DFT results

optB88-vdW run on NaAg3ZrSe4 (P-43m), -1% biaxial strain in the (111) plane finished: calculated smallest direct gap = 1.496 eV
DFT (PBEsol) run on Mg3Zn2Se5 (I-4m2) finished: calculated smallest direct gap = 1.872 eV
HISS run on TlGa3Al2As6 (P3m1) finished: calculated smallest direct gap = 0.983 eV, hole mass (harmonic mean over directions) = 0.213 m_e
ωB97X run on monoclinic Cu2SiS3 (Cc) finished: calculated smallest direct gap = 7.495 eV; vs measured: band gap = 2.56 eV (powder)
r2SCAN meta-GGA run on LuInS2 (P63/mmc) finished: calculated smallest direct gap = 2.028 eV
PBE0 run on tetragonal Ag2BiGaSe4 (I-4), lattice fixed to that of Ag2InGaSe4 finished: calculated smallest direct gap = 2.731 eV
HSE06 hybrid DFT run on orthorhombic CdTiO3 (Cmc2_1) finished: calculated smallest direct gap = 3.742 eV; vs measured: CdTiO3 (Pnma): band gap = 2.8 eV (powder, diffuse reflectance)
DFT-LDA run on tetragonal Mg2Hg2SeTe3 (P-4m2) finished: calculated smallest direct gap = 0.454 eV